| Compound | Space group | Case | Functional | Remark | Net moment [μB per atom] | experiment |
|---|---|---|---|---|---|---|
| Ba2PtNiSb2 | P-6m2, no. 187 | - | rev-vdW-DF2 | - | 0.03 | - |
| FeCo2Ga | Fm-3m, no. 225 | 6 GPa | v2-sregTM | - | 1.25 | FeCo2Ga (Fm-3m) at ambient pressure: saturation moment per atom = 1.3 μB (low temperature compared to Tc, SQUID magnetometry) |
| SrPdMnGe2 | I-4m2, no. 119 | - | LDA | - | 0.48 | - |
| WTaMoCo5 | Cm | on the lattice of WTaMoRu5 | HSE06 | doubtful | 1.26 | - |
| Fe5Pb | Cmmm | - | PBEsol | - | 1.96 | - |
| LaErLi2Si2 | P-3m1, no. 164 | - | r2SCAN | - | 0.50 | - |
| Co3Ga | Pm-3m | +2% biaxial strain in the (001) plane | PBEsol | - | 0.98 | - |
| HfVO4 | C2/m, no. 12 | +0.8% isotropic strain within the (001) plane | r2SCAN | - | 0.17 | - |
| Sc5Co4Ga | P4/mmm, no. 123 | [100] axis strained uniaxially by +1.6% | PBEsol | - | 0.04 | - |
| L12 Fe3Pt | Pm-3m | spins up-up-down | r2SCAN | - | 0.70 | Fe3Pt (Cu3Au (L1_2) type, ordered, Pm-3m): saturation moment per atom = 2.2 μB (extrapolated to 0 K, magnetization) |
| Cr2AgSe4 | Fd-3m, no. 227 | parallel (FM) spin order | AM05 | - | 0.75 | - |
| Sc3CoRh2Pt6 | C2/m | -2.4% biaxial strain in the (001) plane | BEEF-vdW | - | 0.17 | - |
| VCo5Ga6 | Immm | +1% biaxial strain in the (010) plane | r2SCAN | - | 0.38 | - |
| Ca4FeNi2C5 | C2/m, no. 12 | under biaxial strain of +3% in the (001) plane, other dimensions fixed | r2SCAN | not the ground state | 0.22 | - |
| PdNi5 | C2/m, no. 12 | same cell size and shape as FeNi5 | PBEsol | - | 0.57 | - |
| Hf2VRu | P4/mmm | - | r2SCAN+SOC | not the ground state | 0.70 | - |
| La2Ni3MnSi4 | P-4m2 | - | AM05 | - | 0.25 | - |
| Pt2CoAl2 | I4/mmm, no. 139 | - | LDA | - | 0.32 | - |
| GdY2Ag3In3 | Amm2, no. 38 | -0.5% isotropic strain within the (001) plane | PBEsol | - | 0.79 | - |
| CoPt2Ni8 | C2/m, no. 12 | +0.5% isotropic strain within the (010) plane | HISS | - | 0.92 | - |
| YFeIn5 | P4/mmm, no. 123 | - | rSCAN | not the ground state | 0.28 | - |
| Mn2SbN | P-6m2, no. 187 | - | TASK | not the ground state | 2.35 | - |
| Mg2ScNi9 | R-3m, no. 166 | - | PBEsol | - | 0.11 | - |
| RuCrSb2 | Pmc21, no. 26 | moments aligned ↑↑↓↓ | r2SCAN | - | 0.00 | - |
| Eu2Rh2Al8SiGe3 | I4mm, no. 107 | 4 GPa | PBEsol | - | 0.85 | - |
| CdMn2SSe2 | Imm2, no. 44 | - | HSE06 | not the ground state | 1.67 | - |
| La2FeIr4Pb3 | P-4m2, no. 115 | - | PBEsol | - | 0.30 | - |
| NbCoSe2 | P-4m2, no. 115 | +2.4% isotropic strain within the (001) plane | rVV10 | - | 0.10 | - |
| MnNiSi | P63/mmc, no. 194 | 6 GPa | LDA | - | 0.57 | MnNiSi (Pnma) at ambient pressure: net moment = 0.873 μB/atom |
| MnSn2 | I4/mcm | +1.2% biaxial strain in the (110) plane | optB88-vdW | - | 0.87 | - |
| C2CuN2Se2 | P21/c | on the lattice of C2HgN2Se2 | r2SCAN+D3(BJ) | - | 0.14 | - |
| LaCr2AlO6 | R3, no. 146 | - | r2SCAN+rVV10 | not the ground state | 0.60 | - |